1. hexagonal Sc3In in P6_3/mmc, no. 194: DFT-PBE lattice constant a 6.421 Å, lattice constant c 5.218 Å; vs observed: a = 6.421, c = 5.183 Å (D0_19)
2. BaTm2ZnO5 in Pnma, no. 62: revPBE lattice constant a 12.358 Å, lattice constant b 5.726 Å, lattice constant c 7.115 Å; vs observed: a = 12.258, b = 5.684, c = 7.01 Å (diffraction, on the paper's own axes)